Calculated properties

formula  space group  case  method  calculated band gap [eV]  measured
spinel Mg<sub>2</sub>SiO<sub>4</sub>  -  external pressure of 2.5 GPa  HSE06@PBE  7.09  Mg2SiO4 (forsterite, Pnma) at ambient pressure: band gap 8.8 eV
CuAu-ordered GaAlN2  P-4m2  -  mBJ  3.94  -
cooperite (PtS)  -  -  GW (G0W0 from PBE)  1.24  band gap 0.64 eV (tetragonal, B17, polycrystal, thermal gap, p-type)
rutile SnO<sub>2</sub>  -  external pressure of 12 GPa  rev-vdW-DF2  1.04  SnO2 (P42/mnm) at ambient pressure: band gap 3.6 eV (bulk)
Cs2PbCl6 (caesium hexachloroplumbate(IV))  Fm-3m  at the lattice parameters of Cs2PtCl6  PBEsol  1.20  -
rock-salt SrTe  Fm-3m  +0.8% biaxial strain in the (001) plane  PBEsol  1.58  unstrained SrTe (Fm-3m): smallest direct gap 3.6 eV (optical spectroscopy)
GaP  -  under biaxial strain of -2% in the (111) plane  PBEsol  1.26  unstrained GaP (F-43m): band gap 2.26 eV (approximate)
Zn<sub>2</sub>MgO<sub>3</sub>  #119  [001] axis strained uniaxially by +4.5%  B3LYP  3.51  Zn2MgO3 (alloy, P63mc): band gap 3.99 eV (film, optical transmission)
AlBN<sub>2</sub>  #8  under biaxial strain of +0.5% in the (001) plane  rev-vdW-DF2  2.95  -
antifluorite K<sub>2</sub>Se  #225  external pressure of 2 GPa  PBE0@PBE  4.01  -
Sn3SiO8  Immm  -  HSE06@PBE  3.27  -
β-cristobalite SiO<sub>2</sub>  #122  -  GW (G0W0 from PBE)  9.03  SiO2 (quartz, P3121): band gap 9.0 eV (approximate)
GaBaGeH  #156  -  r2SCAN  0.49  -
cristobalite-type BPO<sub>4</sub>  -  -  PBE0  10.13  -
zinc blende Si<sub>0.5</sub>Ge<sub>0.5</sub>  -  under biaxial strain of +0.5% in the (001) plane  HSE06  1.04  Si0.5Ge0.5 (alloy, amorphous): optical gap 1.45 eV (film, hydrogenated a-Si,Ge:H, about 50 at.% Ge, glow discharge, Tauc plot)
smithsonite (ZnCO<sub>3</sub>)  #167  -  HSE06@PBE  5.86  -
RbBr  #225  in the unit cell of RbCl  PBE0@PBE  6.64  unstrained RbBr (rocksalt, Fm-3m): band gap 7.4 eV
B<sub>3</sub>N<sub>2</sub>As  #119  -  HSE06@PBE  1.53  -
alpha-GeTe  #160  under biaxial strain of -3% in the (0001) plane  r2SCAN  0.28  unstrained GeTe (R3m): optical gap 0.5 eV
PtIrW<sub>2</sub>  #25  -  r2SCAN  0.00  -
MoTiN  #156  -  PBEsol  0.00  -
zinc-blende ZnS  F-43m  -  HSE06@PBE  3.40  band gap 3.68 eV (zinc blende, direct, bulk)
Ca2MgC3N6  C2/m  -  PBEsol  3.57  -
PbZnS2  P-4m2  -  GW (G0W0 from PBE)  1.24  -
scheelite WSrO<sub>4</sub>  #88  -  HSE06@PBE  6.21  -
B2 TiRu  Pm-3m  +2% biaxial strain in the (110) plane  PBE  0.00  unstrained TiRu (B2, Pm-3m): band gap 0 eV (a metal, no gap)
InNaO<sub>2</sub>  #166  under biaxial strain of +1.2% in the (0001) plane  PBEsol  1.96  unstrained InNaO2 (rhombohedral delafossite, R-3m): band gap 3.9 eV (powder, diffuse reflectance spectroscopy)
ZnTe  F-43m  -1.5% biaxial strain in the (110) plane, other dimensions held  PBEsol  1.37  unstrained ZnTe (F-43m): band gap 2.3 eV (bulk)
BN  F-43m  +2% biaxial strain in the (111) plane  GW (G0W0 from PBEsol)  5.91  unstrained BN (cubic, F-43m): band gap 6.0 eV
rock salt ZnO  #225  -  GW (G0W0 from PBE)  2.16  ZnO (P63mc): band gap 3.25 eV (direct)
β-BeO  -  -  PBEsol  7.18  BeO (P63mc): band gap 10.4 eV
WVN<sub>2</sub>  #44  -  r2SCAN  0.00  -